Crystal	Symmetry	System	observed	Method	Remark	Result
C6H12N2S4	#2	at 2 gigapascals	-	HISS	-	theoretical band gap 1.30 eV
ordered Zn4Al0.5Ga0.5	#12	-	-	DFT (LDA)	-	density of states within about 0.2 eV of the Fermi level 0.291 states/eV per atom
IrRh2Pt12	#87	at 10 gigapascals	-	DFT-PBEsol	-	volume 14.3 Å³ per atom
BaIrPtO6	#149	-	-	DFT (LDA)	-	density of states within about 0.2 eV of the Fermi level 0.674 states/eV per atom; spin polarisation near the Fermi level -4.30 %; largest spin moment on one atom 0.993 μB
C8H7BrO2Ru	#2	at 6 gigapascals	-	HSE06+D3(BJ)	-	theoretical smallest direct gap 3.756 eV
Sr2PtO2F2	#139	-	-	OFR2	-	density of states within about 0.2 eV of the Fermi level 0.415 states/eV per atom
Ru2Al3	I4/mmm	-1% biaxial strain in the (001) plane	-	PET-OMAD-S (machine-learned potential)	-	energy relative to the unstrained cell 2.637 meV/atom; mean in-plane stress, positive in tension -3.170 GPa
NbSe2Cl2	-	freestanding sheet, uniaxially strained in-plane by +2%, normal to a shortest lattice vector	-	DFT (LDA)	-	mean electron mass 1.52 electron masses
PbSn2Se3	#71	-	-	DFT-PBEsol	-	energy of formation -0.50 eV per atom
CdS (cadmium sulphide)	#119	lattice fixed to that of MnS	unstrained CdS (phase not stated): electron mass = 0.21 m_e (averaged effective mass)	DFT-PBEsol	-	mean electron mass 0.15 electron masses
C16H11BrO	#14	at 1.5 gigapascals	-	rVV10	-	hole mass (harmonic mean over directions) 3.100 m_e
SrMnBi2	I-4m2	at 1.5 GPa	SrMnBi2 (I4/mmm): ordered moment = 3.75 μB (for Mn, at 10 K, by neutron diffraction, on a single crystal)	DFT-r2SCAN	-	largest spin moment on one atom 4.092 μB
BaTiBi2	Cmcm	-	-	SCAN+rVV10	-	energy of formation -0.57 eV per atom
Hf2Co2Ag	P4/mbm	-	-	DFT-HSE06	-	volume 15.9 Å³ per atom
Hf4FeCu3	#123	-	-	optB88-vdW	-	theoretical band gap 0.00 eV
CB4Cl6O	R3m	at 1 GPa	-	HSE06+D3	doubtful	hole mass (harmonic mean over directions) 3.714 m_e
Mn3FeHg2Al2	#69	-	-	optPBE-vdW	-	density of states within about 0.2 eV of the Fermi level 0.575 states/eV per atom; spin polarisation near the Fermi level -33.06 %; largest spin moment on one atom 3.016 μB
RuTe5	Cmmm	-	-	vdW-DF3-opt2	doubtful	density of states within about 0.2 eV of the Fermi level 0.664 states/eV per atom
Zn2SbTi3O8	R-3m	-	-	DFT-PBEsol	-	elastic constant C33 297.6 GPa; elastic constant C44 60.04 GPa; Poisson's ratio (Hill average) 0.313; longitudinal speed of sound in a polycrystal 6.516 km/s; transverse speed of sound in a polycrystal 3.401 km/s; elastic Debye temperature 503.8 K
Rh4Au2Ni5	#2	-	-	rVV10	-	net moment 0.33 μB per atom
RbCdInCl6	#149	-	-	DFT-PBEsol	doubtful	hole mass (harmonic mean over directions) 5.998 m_e
body-centered cubic molybdenum	-	-	band gap = 0 eV (a metal, no gap)	HSE03	-	theoretical band gap 0.00 eV
C5FeS5	C2/c	at 4 GPa	-	r²SCAN+rVV10	doubtful: two programs disagree under rVV10	mean electron mass 4.13 electron masses
FeSi4O4	#65	-	-	v2-sregTM	-	net moment 0.26 μB per atom